crystal & symmetry & functional & cell volume per atom [Å^3/atom] & measured \\
\hline
K2NiF4-type Ba2RuO4 & I4/mmm & r²SCAN & 15.3 & - \\
PbAlO(BO3) & Pnma & r2SCANh & 11.5 & volume 11.33 Å³/atom (diffraction) \\
orthorhombic tungsten monophosphide & - & r²SCAN & 14.5 & volume 14.39 Å³/atom (diffraction) \\
TcCuAl2 & No. 123 & r²SCAN & 13.3 & - \\